According to DFT-r2SCAN, ScMgSi [#62] has a ρ<sub>calc</sub> of 2.83 g cm⁻³, a decomposition energy (negative if stable) of 81 meV per atom, a cohesive energy (E<sub>coh</sub>) of 3.98 eV atom⁻¹ and a density of states at the Fermi level of 0.54 per eV per atom.

At the DFT-r2SCAN level, ThTa4C5 [R-3m] (no spin) shows an atomic volume of 12.3 A^3/atom.

According to DFT-r2SCAN, Ti<sub>5</sub>Hg<sub>2</sub>C<sub>3</sub> [#166] has a total magnetic moment per atom of 0.00 μB per atom.

At the DFT-PBE level, SmPdSb [#186] shows a ρ<sub>calc</sub> of 8.89 g cm⁻³, a decomposition energy (negative if stable) of 31 meV per atom and a density of states at the Fermi level of 0.12 per eV per atom.

According to DFT-r2SCAN, Li<sub>2</sub>SrMn<sub>2</sub>N<sub>2</sub> [#141] has a highest magnetic moment on any atom of 3.08 μ_B, a saturation magnetization of 0.00 T, a modulus of the electron spin polarization P(E<sub>F</sub>) of 0.0 % and an energy by which FM order is favored over the best competing order of -165 meV per magnetic atom.

At the DFT-HSE06 level, CsBaAlF6 [F-43m] shows a calculated min. direct gap of 9.46 eV, a ρ<sub>calc</sub> of 4.52 g cm⁻³ and a decomposition energy (negative if stable) of 44 meV per atom.

At the DFT-HSE06 level, CsAuHg [#63] shows a calculated VBM–CBM gap of 0.25 eV.

At the DFT-r2SCAN level, ZrIrGa<sub>2</sub> [#63] shows an elastic shear modulus of 65 GPa and a Young's modulus of elasticity of 171 GPa.

According to r2SCAN+rVV10, IrTcCl<sub>6</sub> [#162] has a total magnetic moment per atom of 0.00 μB per atom.

According to r2SCAN+rVV10, Cs<sub>5</sub>SeI<sub>3</sub> [#193] has a mass of iodine liberated in step 1 relative to initial sample mass of 33.9 %.

According to DFT-r2SCAN, AgCuSe (copper silver selenide) [#129] has an atomic volume of 17.6 A^3/atom. In experiments on AgCuSe (Pmmn), the volume is 17.57 Å³/atom (diffraction).

At the DFT-r2SCAN level, Ni<sub>3</sub>Zn [#221] shows a highest magnetic moment on any atom of 0.54 μ_B, a saturation magnetization of 0.39 T, a modulus of the electron spin polarization P(E<sub>F</sub>) of 57 % and an energy by which FM order is favored over the best competing order of 49 meV per magnetic atom.